Computed values

Crystal & Space group & Case & Functional & Remark & Result & measured \\
\hline
NiCo4Si5 & P4/m & - & HSE06 & doubtful & volume 10.6 A^3/atom & - \\
CrInBF6 & P1 & parallel spin configuration & revPBE0 & - & magnetization M 0.44 μB per atom & - \\
C10H7Cl2NO3S & P-1 & - & rVV10 & - & electron effective mass 5.69 m_e & - \\
Ga6InP3As4 & R3m & - & SCAN+rVV10 & - & calculated band gap Eg 0.86 eV & - \\
In2ZnMg & R-3m & lattice parameters set to AgZnIn2 values & v2-sregTM & doubtful & average Fermi velocity 11.73 10⁵ m/s & - \\
Sc2O3 & P63/mmc & - & HSE06 & - & volume 12.2 A^3/atom & Sc2O3 (Ia-3): volume 11.92 Å³/atom (diffraction) \\
In2Fe5Cr & I4/mmm & - & GGA-PBEsol & - & lowest zone-centre optic mode frequency (negative when imaginary) 97.89 cm^-1 & - \\
InLaCa2S4 & Imma & Imma ordering, 46% unlike pairs & r2SCANh & - & calculated band gap Eg 0.64 eV & - \\
VTiO4 & Pmn21 & - & HISS & - & volume 10.9 A^3/atom & - \\
Pd2AsTe3 & P-3m1 & - & SG4 & - & volume 22.1 A^3/atom & - \\
AlWO4 & C2/m & under biaxial strain of +1% in the (100) plane & GGA-PBEsol & - & volume 10.0 A^3/atom & unstrained AlWO4 (C2/m): volume 9.78 Å³/atom (diffraction) \\
BiInZr4 & Cmmm & - & MACE-MPA-0 (machine-learned potential) & without LO-TO splitting & highest phonon wavenumber at q = 0 (without LO–TO splitting) 142 cm^-1 & - \\